Simulation summary

compound  symmetry  system  functional  result  expt.
trigonal MgZr2CF4  P-3m1  wavelength: 1550, thickness: 10  PBEsol, for the best-conducting or the mean polarisation  energy of the lowest plasmon for the best-conducting or the mean polarisation 2.49 eV  -
MgAgAl  Pnma  -  DFT (r2SCAN)  width of the hyperbolic range of photon energy 0.00 eV; chroma C* 8; lightness L* 84; redness a* -2; yellowness b* -7; least plasma energy over polarisations 5.44 eV  -
monoclinic PtHf2N2Br4  C2/m  -  r²SCAN+rVV10  density 7.19 g/cm³; energy above competing phases 93 meV/atom; cohesive energy 5.25 eV/atom  -
orthorhombic CsLi2Cl3  Imm2  -  DFT (r2SCAN)  energy of formation -2.14 eV/atom  -
AgNbO3  Pmc21  -  hybrid DFT (HSE06)  calculated band gap 3.16 eV  AgNbO3 (Pbcm): band gap 2.8 eV (polycrystal, UV-vis absorption)
cubic Co3AuN  Pm-3m  -  DFT (r2SCAN)  volume 11.2 Å³/atom  -
tetragonal Ni2PdCd2Zn  P4/mmm  -  a learned potential, which relaxed it where DFT didn't  volume, as a learned potential alone relaxes it 14.29 Å³ per atom; formation energy, as a learned potential alone relaxes it -0.259 eV per atom; energy above rivals, as a learned potential alone relaxes it 28 meV per atom  -
cubic CaY3Si  Pm-3m  -  DFT (PBE)  lowest optical vibration at Γ 60 cm⁻¹; highest vibration at Γ, without the longitudinal shift 306 cm⁻¹  -